Computed values

PBEsol gives CsVO$_{2}$ (space group #123) (remark: not the ground state) a density of electronic states g(E) within roughly 0.2 eV on either side of the Fermi level of 1.008 states/eV per atom, a mean magnitude of the group velocity on the Fermi surface of 2.234 10⁵ m/s, a DOS spin polarization near E$_{F}$ of 71.61 % and a largest single-site spin moment (m$_{max}$) of 2.456 Bohr magnetons. PBEsol gives MgAg$_{2}$Au (space group #225) a density of electronic states g(E) within roughly 0.2 eV on either side of the Fermi level of 0.290 states/eV per atom and a mean magnitude of the group velocity on the Fermi surface of 12.54 10⁵ m/s. PBEsol predicts that VNbO4 (space group Cmmm) (+1% biaxial strain in the (001) plane) has a density of electronic states g(E) within roughly 0.2 eV on either side of the Fermi level of 0.533 states/eV per atom, a DOS spin polarization near E$_{F}$ of 80.63 %, a largest single-site spin moment (m$_{max}$) of 1.459 Bohr magnetons, a ΔE vs. the undeformed cell of 2.233 meV per atom and an average of the two in-plane principal stresses (tension taken as positive) of 3.708 GPa. PBE+D3(BJ) gives CaHg$_{2}$As$_{2}$ (space group #139) a density of electronic states g(E) within roughly 0.2 eV on either side of the Fermi level of 0.446 states/eV per atom. PBEsol predicts that CoPt (space group #221) has a density of electronic states g(E) within roughly 0.2 eV on either side of the Fermi level of 1.673 states/eV per atom, a DOS spin polarization near E$_{F}$ of -82.14 % and a largest single-site spin moment (m$_{max}$) of 1.886 Bohr magnetons. As measured, CoPt (P4/mmm) has an ordered moment of 1.7 μB (for Co, on a powder). optB88-vdW predicts that AuGaSSe (space group #187) has a density of electronic states g(E) within roughly 0.2 eV on either side of the Fermi level of 0.361 states/eV per atom. PBEsol+D3(BJ) gives Zn$_{3}$P$_{2}$ (space group #164) a density of electronic states g(E) within roughly 0.2 eV on either side of the Fermi level of 0.203 states/eV per atom. RPBE gives CrMoN$_{2}$ (space group #164) (-2.25% (11$\bar{2}$0) biaxial strain) (remark: doubtful) a density of electronic states g(E) within roughly 0.2 eV on either side of the Fermi level of 0.672 states/eV per atom and a mean magnitude of the group velocity on the Fermi surface of 4.302 10⁵ m/s. PBEsol gives Li2PbPSb (space group P4mm) (on the lattice of Li2PbPAs) (remark: doubtful) a density of electronic states g(E) within roughly 0.2 eV on either side of the Fermi level of 0.387 states/eV per atom. vdW-DF-C09 gives PtNi3Al4 (space group P4/mmm) a density of electronic states g(E) within roughly 0.2 eV on either side of the Fermi level of 0.404 states/eV per atom. LDA predicts that LiAuTaCl$_{6}$ (space group #146) (uniaxially strained by -3% along [1$\bar{1}$00]) (remark: doubtful: the average over energy may be far from the value at the Fermi level itself, and can even change the other way) has a density of electronic states g(E) within roughly 0.2 eV on either side of the Fermi level of 0.610 states/eV per atom. LDA gives WSnS$_{2}$Se$_{2}$ (space group #156) a density of electronic states g(E) within roughly 0.2 eV on either side of the Fermi level of 0.294 states/eV per atom. r2SCAN gives WVO$_{4}$ (space group #65) a density of electronic states g(E) within roughly 0.2 eV on either side of the Fermi level of 0.283 states/eV per atom, a DOS spin polarization near E$_{F}$ of 74.50 % and a largest single-site spin moment (m$_{max}$) of 1.760 Bohr magnetons. LDA gives L11 NiCu (remark: doubtful) a density of electronic states g(E) within roughly 0.2 eV on either side of the Fermi level of 0.797 states/eV per atom. PBEsol predicts that Ti$_{4}$C$_{3}$N (space group #221) (keeping the Hf$_{4}$C$_{3}$N lattice) has a density of electronic states g(E) within roughly 0.2 eV on either side of the Fermi level of 0.286 states/eV per atom. PBE gives Nb$_{2}$Cr$_{2}$CN (space group #99) (uniaxial strain ∥ [100]: +3%, transverse dimensions constant) a density of electronic states g(E) within roughly 0.2 eV on either side of the Fermi level of 0.463 states/eV per atom, a ΔE vs. the undeformed cell of 15.65 meV per atom and a tension-positive uniaxial stress of 13.86 GPa.